Simulation summary

1. ordered W0.5Mo0.5S0.5Se1.5 in No. 156, neutral S_W, 24-atom supercell: vdW-DF-C09 calculated largest gap near EF 0.403 eV, calculated ε(lowest unoccupied) − ε(highest occupied) 0.000 eV
2. sphalerite (zinc monosulfide), neutral V_S, 32-site supercell, μ_Zn at the Zn-rich limit: DFT-PBEsol energy of formation 2.12 eV
3. Pd2CoMn in No. 47: PET-OMat-S (machine-learned potential) (remark: without LO-TO splitting) highest phonon wavenumber at q = 0 (without LO–TO splitting) 216 1/cm
4. 1T-Nb2CS2 in No. 164: PBE+D3(BJ) volume per atom 15.3 A^3/atom; vs experiment: volume 15.82 Å³/atom (diffraction)
5. Ge7C in No. 156, neutral C_i, 32-site supercell, μ_C at the C-rich limit: DFT-r2SCAN energy of formation 0.95 eV
6. (100)-oriented VTiGe2Si2 surface in No. 5, 8.3 Å thin film: revPBE work function 4.02 eV
7. (11-20)-oriented ordered HgS0.5Se0.5 surface in No. 156, 8.7 Å thin film: DFT-PBE electron affinity 4.72 eV
8. L10 FeNi in No. 123: DFT-PBEsol mean density of states in a window of roughly ±0.4 eV centred on EF 0.800 states/eV per atom, DOS spin polarization near EF -24.81 %, largest single-site spin moment (m_max) 2.536 Bohr magnetons; vs experiment: Fe0.5Ni0.5 (alloy, Fm-3m): ordered moment 2.6 μB (for Fe, neutron diffraction and magnetometry)
9. Nb2CN in No. 166, Ti_Nb, 7.14% Ti doping: r2SCAN+SOC mean density of states in a window of roughly ±0.4 eV centred on EF 0.309 states/eV per atom
10. (110)-oriented CdAg2 surface in No. 71, 9.8 Å thin film: DFT-PBE surface energy per unit area 0.63 J/m²
11. (100)-oriented TiWO4 surface in No. 119, 5.9 Å thin film: DFT-PBEsol mean nearest-neighbour (NN) spacing 1.868 Å, distance between the top and bottom atomic planes of the slab 5.824 Å, smallest interatomic separation 1.749 Å
12. Zn3SSe2 in No. 156, As_Se (site 1 of 2), site fraction 1/8: DFT-PBE ΔE_sub 1.89 eV
13. (001)-oriented FeAs4 surface in No. 15, 20.7 Å thin film: LDA+U (remark: doubtful: it includes the strain energy of another functional's geometry) surface energy per unit area 1.01 J/m²
14. rock-salt hafnium(III) nitride in No. 225, neutral N_i, 32-site supercell, μ_Hf at the Hf-rich limit: PET-MAD-S 1.6 (machine-learned potential) energy of formation 6.92 eV
15. In2GeSiO7 in No. 8: MACE-MPA-0 (machine-learned potential) incompressibility 129 GPa
16. ordered Hf0.125Zr0.125Ti0.75O2 in No. 47: DFT-r2SCAN (remark: doubtful: the cell and its end members may not have kept one structure) mixing enthalpy with respect to Immm HfTi3O8 and Immm ZrTi3O8 0.208 meV/atom
17. Lu2MgS4 in Fd-3m: HSEsol calculated electronic band gap 2.82 eV
18. InScO3 in No. 161: DFT-PBE incompressibility 162 GPa
19. NiPdSi2 in No. 11: MACE-MPA-0 (machine-learned potential) volume per atom 13.4 A^3/atom
20. (0001)-oriented GaInO3 surface in No. 148, 9.4 Å thin film: DFT-PBEsol VBM depth below vacuum 6.43 eV
21. ordered Sn0.5Ge0.5Bi2Te4 in No. 12, nanosheet, 1L nanosheet: r2SCAN+rVV10 electron affinity 4.24 eV
22. (001)-oriented FeSi-type cobalt monogermanide surface, 9.3 Å thin film: DFT-PBE work function 4.48 eV
23. ordered Sc0.25In0.5Al0.25N in No. 65, neutral N_i, 32-atom supercell: DFT-PBEsol calculated largest gap near EF 0.454 eV, calculated ε(lowest unoccupied) − ε(highest occupied) 0.000 eV
24. ordered WSe0.5Te1.5 in No. 12, nanosheet, 1L nanosheet: DFT-PBEsol (remark: doubtful) VBM depth below vacuum 4.68 eV